Computed values

Re3B (Cmcm, #63), at 6 GPa by r2SCAN => volume 12.1 Å³/atom; vs experiment: Re3B (Cmcm) at ambient pressure: volume 12.21 Å³/atom (diffraction)
GeSiO4 (Cmmm), +1.6% biaxial strain in the (001) plane by rigid-ion Morse (force field) => volume 9.1 Å³/atom
Ca3RuCrO6 (C2/c, #15) by PBE+U => volume 12.5 Å³/atom
CaLa2S4 (I-42d, #122) by PET-MAD-S 1.6 (machine-learned potential) => volume 23.7 Å³/atom
In4AsSb3 (Cm, #8) by PBEsol => volume 33.0 Å³/atom
SiGe (Cm, #8), (010) biaxial strain, ε = -0.8% by PBE => volume 21.8 Å³/atom
Zn4P3 (R-3m) by rev-vdW-DF2 => volume 16.7 Å³/atom
TiHf3C3N (R3m, #160) by SevenNet-0 (machine-learned potential) => volume 11.8 Å³/atom